NiCu₂ (Fm-3m), Pt-for-Ni substitution, substitution level 1/8 | AM05 (remark: doubtful: it includes the strain energy of another functional's geometry) | substitution energy: -0.33 eV
ordered In₀.₅Ga₀.₅P (Pmn2₁), (110) surface, thickness t = 7.1 Å | PBE+D3(BJ) | ionization potential (IP): 4.38 eV
nickel monoaluminide (NiAl) (P4/mmm), Cu-for-Ni substitution, 1-in-16 doping, with -1% equibiaxial strain parallel to (001) | PBE | near-Fermi-level density of states (DOS, window half-width ≈ 0.4 eV): 0.411 states/eV per atom
CsAlO2 (Fd-3m), N substituting for O, 1 in 16 | PBE | total spin magnetic moment of the cell: 1 μ_B | maximum spin magnetic moment on a single atom: 0.882 μ_B
selenium (Se) (P3₁21), substitutional Bi impurity, substitution level 1/27 | PBE+D3(BJ) | lattice parameter a: 4.137 Å | c-axis length: 5.180 Å | average distance from the dopant site to its 2 nearest neighbors: 2.756 Å | relative change in volume per atom: 1.219 %
ordered GaTe₀.₅Se₀.₅ (R3m), two-dimensional structure, 4 layers thick | r2SCAN+D3(BJ)-ATM (remark: doubtful) | ionization potential (IP): 4.29 eV
TiVS₄ (P-3m1), ε_biaxial = -2.4%, strain plane (0001) | PBE+D3(BJ) | lattice parameter a: 3.181 Å | c-axis length: 11.22 Å
NiAgCu₂ (I-4m2) | r2SCAN+rVV10 | near-Fermi-level density of states (DOS, window half-width ≈ 0.2 eV): 0.450 states/eV per atom | average Fermi velocity: 6.006 10⁵ m/s
ZrCoNiSi₂ (I-4m2), (100) surface, thickness t = 3.7 Å | MACE-MPA-0 (machine-learned potential) | E_surf: 2.11 J/m2
In2Ga2SSe3 (Cm) | PET-OMat-S+D3(BJ) (machine-learned potential) | Voigt–Reuss–Hill shear modulus: 16.80 GPa | modulus of elasticity (Hill average): 42.34 GPa | isotropic Poisson ratio (VRH): 0.260
ordered Hg₀.₂Zn₀.₈Se₀.₂S₀.₄Te₀.₄ (R3m) | Stillinger-Weber (force field) | volume per atom: 24.7 Å³/atom
zinc diarsenide (ZnAs₂) (I4₁22) | PBE0 | calculated band gap: 1.86 eV; vs lab value: ZnAs2 (monoclinic, P21/c): band gap 1.05 eV (exciton optical spectroscopy)
LaLiOS (P4/nmm), Hf-for-La substitution, x_Hf = 25% | PBE0 (remark: doubtful: the k-mesh, or the interpolation on it, may be too coarse) | total spin magnetic moment of the cell: 0.500 μ_B | maximum spin magnetic moment on a single atom: 0.123 μ_B
aluminum nitride (AlN) (F-43m), (110) surface, thickness t = 13.9 Å | r2SCAN+rVV10 | ionization potential (IP): 5.82 eV; vs lab value: AlN (P63mc): ionisation energy 9.5 eV (air-exposed epitaxial film, unchanged after sputter and anneal, synchrotron ARUPS)
Ga4SbAs3 (P-43m), neutral Ga-on-As antisite, 32-atom cell | PBEsol+D3(BJ) | calculated HOMO-LUMO gap: 0.000 eV
SrCaO2 (P-6m2), (11-20) surface, 8.5 Å film | PBEsol | E_surf: 1.17 J/m2
GeSi₃C₃Sn (Pmm2), neutral Sn vacancy, 32-atom simulation cell | PBE+D3(BJ) | near-Fermi-level density of states (DOS, window half-width ≈ 0.4 eV): 0.152 states/eV per atom
Cr2V2O7 (C2/m), neutral O interstitial, 33-atom cell | PBE | maximum displacement of a host atom from its unrelaxed position: 0.634 Å
LiC (Immm), (010) surface, thickness t = 12.1 Å | PBEsol | mean distance to the closest neighbouring atom: 1.721 Å | geometric slab thickness excluding atomic radii: 10.71 Å | closest atom–atom distance: 1.256 Å
Al₂MnCu (P4/mmm), (110) surface, thickness t = 4.0 Å | PBEsol | magnetic moment: 0.78 μB/atom
löllingite-type ruthenium diarsenide, (100) surface, thickness t = 10.9 Å | PBE | workfunction: 4.70 eV
Ga₃AsSb₂ (Imm2) | PET-OMAD-S (machine-learned potential) | formation energy from the elements: -0.18 eV/atom
ordered In₀.₂₅Ga₀.₇₅Te₀.₂₅Se₀.₇₅ (P3m1), neutral interstitial Ga, -2.4% biaxial strain in the (0001) plane of the ordered structure, 32-atom supercell, referenced to the pure elements | LDA (remark: doubtful: it includes the strain energy of another functional's geometry) | E_form: 1.05 eV
tetragonal CsPb₂Br₅ | HSE06 | calculated largest gap near EF: 4.045 eV | calculated HOMO-LUMO gap: 4.045 eV; vs lab value: optical gap 3.4 eV (tetragonal layered, single crystal, UV-vis absorption)